Simulation summary

Crystal  Symmetry  System  experimental value  Functional  Remark  Result
Ba2Mg3H10  C2/m  temp. 300 K  -  r2SCAN  -  median mean free path Λ of thermal energy carriers 65 nm; v_median of heat-carrying phonons 2.8 km s⁻¹; median relaxation time of heat-carrying phonons 24 ps
Na4ScSbO6  C2  temp. 300 K  -  r2SCAN  -  median mean free path Λ of thermal energy carriers 32 nm; v_median of heat-carrying phonons 3.9 km s⁻¹; median relaxation time of heat-carrying phonons 8.1 ps
CuCrHfS4  Imma  at 600 K  -  r2SCAN  -  lattice contribution to the thermal conductivity parallel to a 3.4 W/m·K; κ_lat (b axis) 3.6 W/m·K; lattice thermal conductivity along [001] 2.8 W/m·K
Sr3InP3  Pnma  temp. 300 K  -  r2SCAN+rVV10  -  lattice contribution to the thermal conductivity parallel to a 1.4 W/m·K; κ_lat (b axis) 3.3 W/m·K; lattice thermal conductivity along [001] 1.7 W/m·K
I-Cu2WS4  I-42m  holes  -  HSE06 with spin–orbit coupling  -  maximum power factor divided by relaxation time at room temperature with a Seebeck coefficient magnitude of at least 100 μV/K 14 ×10¹⁰ W/(m K² s)
Heusler Co2HfAl  -  -  -  r2SCAN  -  most intense Raman peak 223 cm⁻¹
Cu2CdSiS4  Pmn21  electrons as charge carriers  -  r2SCAN with spin–orbit coupling  -  maximum power factor divided by relaxation time at 900 K with a Seebeck coefficient magnitude of at least 100 μV/K 9.9 ×10¹⁰ W/(m K² s)
beta-zinc molybdenum oxide  -  electrons as charge carriers  -  r2SCAN with spin–orbit coupling  -  thermoelectric power at 900 K and a carrier density of 1e+18 cm⁻³ -695 uV/K; thermoelectric power at 900 K and a carrier density of 1e+19 cm⁻³ -497 uV/K; thermoelectric power at 900 K and a carrier density of 1e+20 cm⁻³ -302 uV/K; thermoelectric power at 900 K and a carrier density of 1e+21 cm⁻³ -134 uV/K
CaSnO3  Cmcm  electrons  -  HSE06 with spin–orbit coupling  -  thermoelectric power at 600 K and a carrier density of 1e+18 cm⁻³ -448 uV/K; thermoelectric power at 600 K and a carrier density of 1e+19 cm⁻³ -254 uV/K; thermoelectric power at 600 K and a carrier density of 1e+20 cm⁻³ -94 uV/K
foordite tin niobate  -  O 1s core level, reference: IrO2, in space group 136  -  r2SCAN  -  core-level binding energy referenced to the VBM 529.09 eV; BE shift -0.91 eV; initial-state term of the binding energy shift ΔE_B -1.94 eV; screening contribution to the core-level shift 1.03 eV
MgGa2SiN4  I-42m  temp. 600 K  -  r2SCAN  -  frequency below which phonons contribute 50% of κ_L 106 cm⁻¹; frequency below which phonons contribute 90% of κ_L 212 cm⁻¹
NH4AgMoS4  I-4  -  -  r2SCAN with spin–orbit coupling  The undoped crystal's own electrons and holes change the coefficient by 10 μV/K or more up to 10¹⁸ per cm³ at 900 K, and the second set's often at heavier doping and lower temperature too. Those values hang on the gap, and on giving electrons and holes the same relaxation time. r2SCAN usually makes a gap too narrow. HSE06 gives these bands a gap of 2.02 eV  undoped Seebeck coefficient at 900 K 144 uV/K
ScSnNbO6  P42nm  -  -  r2SCAN  -  most intense Raman peak 598 cm⁻¹; strongest Raman peak area as % of total spectral area 25; Raman scattering efficiency of the most intense mode 190 ×10⁻⁹ per cm per sr; spectrally integrated Raman efficiency (all bands) 750 ×10⁻⁹ per cm per sr; mean ε_∞ 4.82
Zr2InC MAX phase  P63/mmc  -  bulk modulus 127 GPa (211 MAX phase, hexagonal, powder, high-pressure XRD in DAC)  r2SCAN  -  slope of ω(P) for the highest-energy phonon 4.7 cm-1/GPa; mode Grüneisen parameter γ(ω_max) 1.04; smallest Gruneisen parameter of phonon modes at 50 cm-1 and above 0.9; bulk modulus of elasticity 126 GPa
LaY2ScSe6  R3  -  -  r2SCAN+rVV10 and r2SCAN  -  effective LO phonon energy ħω_LO 29 meV
ScWN3  P21/m  temp. 300 K  -  r2SCAN  -  phonon thermal conductivity in the a direction inside one 100 nm grain 5.5 W/m·K; lattice contribution to the thermal conductivity along b within one grain of size 100 nm 13 W/m·K; κ_L ∥ c (within one 100 nm grain) 3.7 W/m·K
Ga2Al2Sb2O9  Pbam  -  -  r2SCAN  -  α_e 2.32; electron polaron binding energy E_p 146 meV; polaron effective mass m*_p (electron) 1.1 m0; Fröhlich α (holes) 5.31; h⁺ polaron binding energy 350 meV; effective LO phonon energy ħω_LO 61 meV
rhombohedral sodium azide  -  -  -  r2SCAN  -  α_e 5.37; electron polaron binding energy E_p 228 meV; polaron effective mass m*_p (electron) 7.6 m0; Fröhlich α (holes) 7.40; effective LO phonon energy ħω_LO 40 meV
beta-zirconium nitride bromide  -  temp. 600 K  -  r2SCAN+rVV10  -  third-order force as a percentage of the second-order force for classical thermal displacements 17; % of heat-carrying phonon scattering from 4ph processes 10; tunnelling contribution as a percentage of thermal conductivity 2
ferroelectric lithium metaniobate  -  -  -  r2SCAN  -  largest longitudinal piezoelectric stress constant 4.77 C/m2; maximum d_33 over all directions 42.6 pC/N; maximum piezoelectric strain constant in shear 85.0 pC/N; abs(d_h) 6.7 pC/N; effective g_33 along the optimum direction 75.3 mV m/N; highest thickness coupling coefficient k_t² 28.5 %
LiOsF6  R-3  -  -  r2SCAN and HSE06  -  high-frequency dielectric constant 2.33; ionic dielectric constant 3.03; refractive index n 1.53; optical birefringence 0.003; sub-bandgap reflectance 0.043; α_e 7.33 Å³ per formula unit
Ca3GeN3  R-3  -  -  r2SCAN  -  rms vibrational amplitude of calcium along a single axis at T = 298 K 0.080 angstrom; rms vibrational amplitude of germanium along a single axis at T = 298 K 0.065 angstrom; rms vibrational amplitude of nitrogen along a single axis at T = 298 K 0.083 angstrom
Lu2O3  Ia-3  -  linear thermal expansion coefficient 5.5 10⁻⁶/K (295 K), Grüneisen parameter 1.062 (Mn2O3 type, polycrystal, 293 K, 96% dense)  r2SCAN  -  mean linear CTE at room temperature 6.2 10⁻⁶/K; mean coefficient of linear thermal expansion from 300 to 1000 K 7.3 10⁻⁶/K; coefficient of thermal expansion at room temperature in the full quasiharmonic approximation 6.3 10⁻⁶/K; thermodynamic Gruneisen parameter (300 K) 1.24; rate of pressure rise with temperature at constant volume at room temperature 3.0 MPa/K; ΔV_ZP/V_static 0.58 % of volume
NaNd2OsO6  P21/c  -  -  r2SCAN and HSE06  -  position of the strongest infrared absorption band 554 cm⁻¹; integrated molar absorption coefficient of the strongest IR band 1122 km/mol; total infrared intensity 8395 km/mol; highest polar LO phonon frequency 689 cm⁻¹